First-principles data

V3SiC (Pnma), (001) surface, 16.7 Å film by HSE06 -> work function 4.23 eV
Si5C (Cmc21), neutral C vacancy, 60-atom cell by PBEsol -> density of states within about 0.4 eV of the Fermi level 0.107 states/eV per atom
Y4AlSe2 (P2_1/m) by r2SCAN+SOC -> density of states within about 0.4 eV of the Fermi level 0.644 states/eV per atom
PdNb2S6 (C2/m), W substituting for Nb, 1 in 6 by TM (remark: doubtful: it includes the strain energy of another functional's geometry) -> substitution energy 1.58 eV
antimony phosphide (P-1), free-standing 2D crystal, 2 layers by LDA (remark: doubtful) -> work function 4.68 eV
YRu2GeSi (I4mm) by PET-OMat-S (machine-learned potential) (remark: without LO-TO splitting) -> highest zone-center phonon frequency 388 cm-1
SrRhCoO6 (P312), neutral Co interstitial, 27-atom cell, from the pure elements by optB88-vdW (remark: doubtful: it includes the strain energy of another functional's geometry) -> formation energy -3.60 eV
Zn4Cd3InGa4 (I4mm) by PET-MAD-S 1.6 (machine-learned potential) -> volume 18.7 Å³/atom
lithium chromate (R-3), nitrogen replacing oxygen (N_O) (site 3 of 4), 1 in 24 by LDA -> net spin moment of the cell 1 μB, largest spin moment on one atom 0.612 μB
scandium phosphate (Cmcm) by PBEsol -> volume 11.8 Å³/atom; vs experiment: ScPO4 (I41/amd): volume 10.43 Å³/atom (diffraction)
Ti3Pt2NiSi3(11-20) slab (P3m1), 4.1 Å film by r2SCAN (remark: doubtful: the gap is so narrow that the bands may be crossed or inverted) -> calculated band gap 0.06 eV
SrCaAg(110) slab (C2/m), 12.1 Å film by LDA -> density of states within about 0.2 eV of the Fermi level 0.679 states/eV per atom